According to SevenNet-0 (machine-learned potential), Pd<sub>2</sub>CuAl<sub>4</sub> (No. 166) has a shear modulus (Hill average) of 17.39 GPa, a Young's modulus (Hill average) of 49.94 GPa, an elastic constant C11 of 172.8 GPa, an elastic constant C12 of 120.1 GPa, an elastic constant C13 of 103.9 GPa and an elastic constant C33 of 165.6 GPa.
At the r2SCAN meta-GGA level, NaMnPO<sub>5</sub> (No. 2) ([001], [010] shear strain component = +4.5%) shows a magnetic moment of 0.00 μB/atom.
At the GGA-PBEsol level, In6AlAs5Sb2 (R3m) shows a volume of 29.2 Å³/atom.
At the PET-OMat-S (machine-learned potential) level, Mn<sub>3</sub>Fe<sub>2</sub>Co (No. 6) (remark: without LO-TO splitting) shows a highest zone-center phonon of 306 cm-1.
At the N12 level, Cu<sub>2</sub>CdPbTe<sub>4</sub> (No. 121) shows a density of states within about 0.2 eV of the Fermi level of 0.229 states/eV per atom.
At the HISS level, Ti<sub>8</sub>AgPdZn<sub>2</sub> (No. 139) (under uniaxial strain of -0.5% in the [001] direction) shows a density of states within about 0.4 eV of the Fermi level of 0.385 states/eV per atom.
According to PET-OMAD-S (machine-learned potential), KTaN<sub>2</sub> (No. 227) has a volume of 21.6 Å³/atom.
At the DD-RSH-CAM level, CTe2 (Pnma) shows a computed band gap of 1.66 eV.
At the DFT-LDA level, MnGe<sub>3</sub>Te<sub>4</sub> (No. 166) (remark: doubtful: it includes the strain energy of another functional's geometry) shows a formation energy of 0.02 eV/atom.
At the GGA-PBEsol level, O4PbPt (P2/m, #10) shows a formation energy of -0.75 eV/atom.
In experiments on Ag (phase not stated), the band gap is 0 eV (a metal, no gap). At the HSE12s level, 4H-metallic silver shows a computed band gap of 0.00 eV.
According to r2SCAN meta-GGA, dicadmium stannate (Cd<sub>2</sub>SnO<sub>4</sub>) (No. 70) has an onset of strong absorption (10 per μm) of 2.603 eV, a reflectance at 589 nm of 15.37 %, a refractive index at 589 nm of 2.234, an extinction coefficient at 589 nm of 0.316, a refractive index at 193 nm of 2.016 and an extinction coefficient at 193 nm of 0.696.
At the HSE06 hybrid DFT level, Ag<sub>3</sub>Cd<sub>2</sub>AsO<sub>6</sub> (No. 12) shows a computed smallest direct gap of 1.429 eV.
At the BEEF-vdW level, Nb2WTa5 (Imm2) shows a density of states within about 0.2 eV of the Fermi level of 1.218 states/eV per atom.
At the v2-sregTM level, VSeS (No. 6) (spin-restricted) shows a density of states within about 0.4 eV of the Fermi level of 0.689 states/eV per atom.
In the lab, unstrained UCoGa5 (P4/mmm) shows a volume of 17.21 Å³/atom (diffraction). According to HSE06 hybrid DFT, UCoGa<sub>5</sub> (No. 123) (under uniaxial strain of +3% in the [001] direction) has a volume of 16.9 Å³/atom.